At the PBEsol level, Al2As2InP (Imm2) (under biaxial strain of +1.2% in the (010) plane) shows a theoretical band gap of 1.08 eV. According to MS2, C6Si5Sn (Cm) (under biaxial strain of -3% in the (001) plane) has a theoretical band gap of 1.45 eV. According to HSE06@PBE, AlH3 (R-3c) (-2.25% biaxial strain in the (10-10) plane) has a theoretical band gap of 3.90 eV. In experiments on unstrained AlH3 (R-3c), the optical gap is 3.72 eV (powder, UV-vis diffuse reflectance absorption edge). According to MACE-MPA-0 (machine-learned potential), MnFe2PdNi8 (Pmmm) has a bulk modulus of 193 GPa. According to PBEsol, Al2Nb (I4/mmm) (at a pressure of 6 GPa) (remark: without LO-TO splitting) has a highest zone-center phonon of 352 cm-1. At the PBE+D3(BJ) level, F8PTa (Cmmm) (at a pressure of 1.5 GPa) shows a theoretical band gap of 2.39 eV. At the rev-vdW-DF2 level, LiGaTe2 (R3m) shows a formation energy of -0.53 eV/atom. According to r2SCAN+D3(BJ), Cl6SiZn (R-3) has a theoretical smallest direct gap of 2.711 eV.